Ba2MnO4 (Pnma)
functional: r²SCAN
bulk modulus: 72 GPa

Zr4CN3 (R-3m, No. 166), dilute limit of Ba doping
functional: r²SCAN
solution energy of Ba on the Zr site: 2.77 eV
solution energy of Ba on the Zr site at saturation: 3.33 eV
relaxation volume of Ba on the Zr site: 14.5 Å³

MgAl2SiN4 (I-42m), Ge on Al's site
functional: a hydrogen-like model (on r2SCAN's band mass)
remark: a hydrogen-like estimate
deepest defect level from the nearest band edge (HSE06): 0.08 eV
impurity donor depth below the bottom of the conduction band with the HSE06 hybrid functional: 0.08 eV

Rb3I2Br (Immm, No. 71)
functional: HSE
calculated minimum direct energy gap: 4.92 eV
calculated band gap in the presence of spin-orbit coupling: 4.62 eV

ScCuGa5 (P4/mmm)
functional: r²SCAN
net magnetic moment μ: 0.00 Bohr magnetons per atom

Ba3Bi5 (Cmcm)
functional: r2SCAN+rVV10
crystal density: 8.06 g/cc
energy above the convex hull of competing phases: 105 meV per atom
cohesive energy per atom: 3.22 eV atom⁻¹
density of states at the Fermi level: 0.58 per eV per atom

Sm2Cd3Sn3 (Pmmm, No. 47)
functional: r2SCAN+rVV10
crystal density: 8.48 g/cc
energy above the convex hull of competing phases: 3 meV per atom
density of states at the Fermi level: 0.39 per eV per atom

CsGeSe3 (P-1, No. 2)
functional: r2SCAN+rVV10
cell volume per atom: 33.7 Å³/atom
expt.: CsGeSe3 (Pna21): volume 34.02 Å³/atom (293 K, diffraction)

Sc3AsTe (P21/m)
functional: PBEsol, harmonic
lowest non-acoustic phonon frequency at Γ using the PBEsol functional (negative values denote imaginary modes): 78 1/cm
highest zone-centre vibrational frequency in PBEsol neglecting LO–TO splitting: 278 1/cm
min ωph(q) over cell-doubling q (PBEsol, < 0 if imaginary): 33 1/cm
most negative imaginary-mode wavenumber calculated with the PBEsol functional (0 if none): 0 1/cm
ω_max (PBEsol phonons): 282 1/cm
PBEsol mean phonon frequency ⟨ω⟩: 169 1/cm

gamma-TeO2 (P212121, No. 19)
functional: HSE
calculated minimum direct energy gap: 4.48 eV
calculated band gap in the presence of spin-orbit coupling: 4.12 eV
expt.: TeO2 (alpha-TeO2 (paratellurite), P41212): smallest direct gap 3.79 eV (powder, diffuse reflectance spectroscopy); TeO2 (amorphous): optical gap 3.79 eV (UV optical absorption)

Ti5Nb2Mo5 (C2/m, No. 12)
functional: r²SCAN
ΔHf: -0.10 eV atom⁻¹

Zr7Mo16SiO64 (C2/m, No. 12)
functional: rev-vdW-DF2
net magnetic moment μ: 0.00 Bohr magnetons per atom

Mn2V3O8 (P63mc, No. 186)
functional: r²SCAN
calculated band gap: 0.46 eV

CsCaCo4P4 (P4/mmm)
functional: r²SCAN
remark: the magnetic order is undecided
highest magnetic moment on any atom: 0.44 μB
magnetic polarization J: 0.11 T
absolute value of the spin polarization at EF: 25 %
energy by which FM order is favored over the best competing order: 0.0 meV per magnetic atom

KSnAs (P63mc)
functional: r²SCAN
crystal density: 4.07 g/cc
energy above the convex hull of competing phases: -38 meV per atom
cohesive energy per atom: 2.83 eV atom⁻¹

(110)-oriented ScFe2SiC surface (Cmcm, No. 63)
functional: r²SCAN
electron work function: 3.23 eV

BiCuTe (C2/m, No. 12)
functional: r2SCAN+rVV10
net magnetic moment μ: 0.00 Bohr magnetons per atom

delafossite CuGaO2 (R-3m, No. 166)
functional: DD-r2SCANH with spin-orbit coupling
calculated band gap: 2.86 eV
expt.: band gap 2.55 eV (powder, optical absorption)

trirutile MgSb2O6
functional: r2SCAN+U+rVV10
cell volume per atom: 11.1 Å³/atom
expt.: volume 10.97 Å³/atom (diffraction)

(100)-oriented Ag4Cd3Sn surface (Pmma, No. 51)
functional: the study of adsorption in the RPA (on RPBE's orbitals and structures)
RPA energy of CO bound to a single surface atom minus that at its lowest-energy other site: 0.09 eV

(221)-oriented Gd3AlO surface (Pm-3m, No. 221)
functional: r2SCAN+rVV10
electron work function: 3.22 eV

Zr2Si (I4/mcm, No. 140)
functional: GGA-PBEsol
crystal density: 6.18 g/cc
energy above the convex hull of competing phases: -39 meV per atom
density of states at the Fermi level: 0.51 per eV per atom
expt.: density 5.96 g/cm³ (C16, calculated from X-ray cell)

(10-10)-oriented NdVGe3 surface (P63/mmc, No. 194)
functional: r²SCAN
electron work function: 4.21 eV

SrBi2Te4 (R-3m, No. 166)
functional: r2SCAN+rVV10
remark: no self-trapped carrier was found
self-trapping energy of the hole polaron: 0.00 eV

KLi6TaO6 (R-3m)
functional: r2SCAN+rVV10
net magnetic moment μ: 0.00 Bohr magnetons per atom

InAlTe3 (Cc, No. 9)
functional: r2SCAN+rVV10
net magnetic moment μ: 0.00 Bohr magnetons per atom

scheelite-type AgTcO4
functional: HSE06 with spin-orbit coupling where it matters, at 300 K
HSE06 electron DOS mass: 2.15 m_e

YZr3N (Pmn21, No. 31)
functional: r²SCAN
elongation of the equilibrium morphology: 1.06
equilibrium morphology flatness: 1.222
percentage area of the main crystallographic form in the equilibrium habit: 33 %
area-averaged γ of the equilibrium crystal shape (ECS): 1.56 J/m^2
E_form (5 nm NP): -0.492 eV atom⁻¹
ECS sphericity: 0.94

Hg3Sb2As4 (C2/c)
functional: r2SCAN+rVV10
cell volume per atom: 26.0 Å³/atom

(001)-oriented σ-Nb2Pt surface
functional: r²SCAN
electron work function: 4.03 eV

CaGe3 (I4/mmm)
functional: r2SCAN+rVV10
bulk modulus: 58 GPa

(0001)-oriented Hf2Nb2C3 surface (R-3m, No. 166)
functional: GGA-PBEsol
electron work function: 4.59 eV